Simulation summary

PBE0@PBE predicts that MoWS4 in P-6m2, No. 187 has a calculated minimum direct energy gap of 2.894 eV. Measurements on MoWS4 (alloy, P63/mmc) find a smallest direct gap of 1.85 eV (photoluminescence).
MACE-MPA-0 (machine-learned potential) predicts that W2Mo2Ge3Si5 in Amm2 has a polycrystalline shear modulus in the Voigt-Reuss-Hill approximation of 164.9 GPa, a Young's modulus E in the Hill approximation of 397.6 GPa, a Poisson's ratio ν_H in the Hill approximation of 0.205, a longitudinal wave speed c_L in a polycrystal of 7.056 km s⁻¹, a speed of sound (shear waves, polycrystal) of 4.296 km s⁻¹ and a Debye temperature derived from elastic moduli of 583.3 K.
PBE predicts that NiTiSi in F-43m, No. 216 has an E_f of -0.77 eV per atom.
PBE gives ZrGe in Cmcm, No. 63 an electronic density of states near the Fermi level (within about 0.2 eV) of 0.357 states/eV per atom.
PET-MAD-S 1.6 (machine-learned potential) predicts that hexagonal Ag2O in P-3m1, No. 164 ([11-20] axis strained uniaxially by +1%) has a mean atomic volume of 14.2 Å³ per atom. When unstrained Ag2O (Pn-3m) is measured, the volume is 17.50 Å³/atom (diffraction).
r2SCAN+D3(BJ) gives SnHfS2Se2 in P3m1, No. 156 ([11-20] axis strained uniaxially by -0.75%) a ⟨ε_⊥⟩ of 0.180 %.
optB86b-vdW predicts that BaZrO3 in I4/mcm (on the lattice of SrZrO3) has a calculated minimum direct energy gap of 3.447 eV. In experiments on unstrained BaZrO3 (cubic perovskite, Pm-3m), the smallest direct gap is 5.3 eV (Gamma-Gamma).
MACE-MPA-0 (machine-learned potential) predicts that LiSbS2 in I41/amd has an E_f of -0.67 eV per atom.
PBE predicts that AuZnGaAs2 in P2/m (on the lattice of AgZnGaAs2) has an electronic density of states near the Fermi level (within about 0.2 eV) of 0.334 states/eV per atom.
PBE0 gives Ga3B2N5 in I-4m2 (+3% shear strain between [001] and [110]) a calculated energy gap of 4.98 eV.
PBEsol gives an ultrathin sheet of ZnSiTe3 an E_f of -0.02 eV per atom.
MACE-MPA-0 (machine-learned potential) predicts that SnGeSi4 in P-1, No. 2 (-1.5% [010] uniaxial strain, lateral dimensions fixed) has a strain-induced change in total energy of 2.191 meV atom⁻¹ and an axial stress under uniaxial loading (tensile positive) of -2.041 GPa.
PET-MAD-S 1.6+D3(BJ) (machine-learned potential) predicts that PbSrBr4 in P4/nmm, No. 129 has an E_f of -1.76 eV per atom.
PBEsol predicts that NbTaAgLiO6 in R3, No. 146 ([1-100] axis strained uniaxially by -1%) has a calculated minimum direct energy gap of 2.019 eV.
PBE predicts that Nb2Ta2C2TeS in Pmm2, No. 25 has a length of lattice vector a of 3.108 Å, a lattice constant b of 3.235 Å, a lattice constant c of 11.88 Å, a mass density of 10.16 g/cm³, an avg. NN distance r_NN of 2.393 Å and a smallest first-neighbour distance of carbon of 2.251 Å.
HSE06@PBE predicts that WSSe in P-3m1, No. 164 has a calculated energy gap of 0.69 eV. Experimentally, WSSe (P3m1) has an optical gap of 1.9 eV (film, 1 layer, 0 K, photoluminescence).
PBE gives HfN in F-43m an electronic density of states near the Fermi level (within about 0.2 eV) of 0.315 states/eV per atom and an average v_F of 7.490 10⁵ m/s.
LDA predicts that GeTiO4 in Cmmm, No. 65 has a mean atomic volume of 9.7 Å³ per atom.
rVV10 gives NbO2 in Pa-3 a mean atomic volume of 11.4 Å³ per atom. Experimentally, NbO2 (I41/a) has a volume of 11.59 Å³/atom (diffraction).
GW (G₀W₀@PBE) predicts that Hf3S4Se2 in P3m1, No. 156 has a calculated minimum direct energy gap of 2.247 eV.
LDA gives NbZr2TaSi4 in Pmmm, No. 47 (remark: doubtful: it includes the strain energy of another functional's geometry) an E_f of -0.45 eV per atom.
r2SCAN+rVV10+SOC predicts that Mo3Hf3C2N4 in P-3m1, No. 164 has an electronic density of states near the Fermi level (within about 0.4 eV) of 0.420 states/eV per atom.
PBEsol gives an ultrathin sheet of ScBiSTe2 (under an in-plane biaxial strain of +2%) a calculated energy gap of 0.82 eV.
r2SCAN gives C2Ge3Si7 in Cm, No. 8 an average of the 4 shortest interatomic distances from the C site of 2.046 Å.
PET-MAD-S 1.6 (machine-learned potential) predicts that ZrSrSb2 in R-3m, No. 166 has a minimum optical phonon frequency ω_min at the Γ point (imaginary modes negative) of 99.54 cm-1.
rSCAN gives TiBiFe2O6 in R3 a total magnetic moment per atom of 0.00 μB/atom.
PBE predicts that ZrSiO4 in I41/amd, No. 141 ([110] axis strained uniaxially by -3%) has a strain-induced change in total energy of 4.857 meV atom⁻¹ and an axial stress under uniaxial loading (tensile positive) of -4.421 GPa.
rigid-ion Morse (force field) gives TiZrSr2O6 in P4/mmm, No. 123 a mean atomic volume of 13.2 Å³ per atom.
PBEsol gives Al3TaTi2 in P4/mmm, No. 123 a calculated energy gap of 0.00 eV.
PBE+D3(BJ) predicts that GaAgSSe in P3m1, No. 156 has a mass density of 4.953 g/cm³, an avg. NN distance r_NN of 2.429 Å, a length of lattice vector a of 3.853 Å, a lattice constant c of 15.05 Å and an average of the 4 shortest interatomic distances from the Ag site of 2.506 Å.
HSE06 gives MoSSe in P63mc a calculated minimum direct energy gap of 2.096 eV.
AM05 gives Hf2TiVN4 in P4mm (at 2 GPa) a calculated energy gap of 0.00 eV.